## CsEuSiS4 [P212121, no. 19]
r2SCAN+rVV10 results
volume per atom: 27.4 Å³/atom
experimental value: volume = 27.14 Å³/atom (diffraction)

## ZrCuAl [Imm2, no. 44]
DFT-r2SCAN results
density of electronic states at ε_F: 0.57 per eV per atom